Benchmark for C24H20O4 (P21/c)

Volume: calculated: rVV10 9.05 Å³/atom; r2SCAN+D4 9.111 Å³/atom; r2SCAN+D3(BJ) 9.04 Å³/atom | lab: 9.59 Å³/atom (270 K, diffraction)